* Ba₂Ge₂O₅S (Pmm2): DFT-PBE near-Fermi-level density of states (DOS, window half-width ≈ 0.2 eV) 0.166 states/eV per atom
* Al₃VO₆ (R3), +1% biaxial strain in the (0001) plane: DFT-PBE mean atomic volume 9.3 Å³ per atom
* Sn3Si5 (C2/c), -2.4% uniaxial strain along [100]: DFT-r2SCAN calculated band-gap energy 0.57 eV
* ordered Mg₀.₂₅Zn₀.₇₅O (Amm2), -2% uniaxial strain along [010]: GLLB-SC calculated min. direct gap 3.197 eV [measured: Mg0.25Zn0.75O (alloy, P63mc): band gap 3.83 eV (film, optical absorption)]
* Ti₃HfC₃N (R3m), -1.5% biaxial strain in the (0001) plane: DFT-PBEsol strain perpendicular to the (0001) plane 0.787 %
* antifluorite Rb₂Se (Fm3̄m): DFT (LDA) (remark: doubtful) hole conductivity effective mass (directional harmonic mean) 2.246 m_e
* cubic ZnRbF₃, +1% biaxial strain in the (110) plane: PBE+D3 (remark: doubtful) hole conductivity effective mass (directional harmonic mean) 1.206 m_e
* body-centered cubic Pb: optB86b-vdW near-Fermi-level density of states (DOS, window half-width ≈ 0.2 eV) 0.584 states/eV per atom, average band velocity magnitude at E_F 13.24 10⁵ m/s, unscreened plasma energy averaged over polarisation directions 9.550 eV, orientation-averaged ρλ product 7.597 10⁻¹⁶ Ω m² [measured: Pb (Fm-3m): plasma energy 7.36 eV (Drude fit by eye to infrared optical constants)]
* YMg₂PO₂ (I4/mmm), on the lattice of Mg2ScPO2: DFT-PBEsol average nearest-neighbor distance ⟨d_NN⟩ 2.147 Å, ⟨d_NN⟩ (Y site, 2-fold coordination) 2.221 Å
* ordered K₀.₅Li₀.₅TaO₃ (Pmm2): r2SCAN+rVV10 electron effective mass 0.49 m_e
* IrRh₄Fe₅ (P4/m): MACE-MPA-0 (machine-learned potential) incompressibility 201 GPa
* TaBiF₈ (Cmmm), at 1.5 GPa: PBE+D3(BJ) (remark: doubtful) hole conductivity effective mass (directional harmonic mean) 1.246 m_e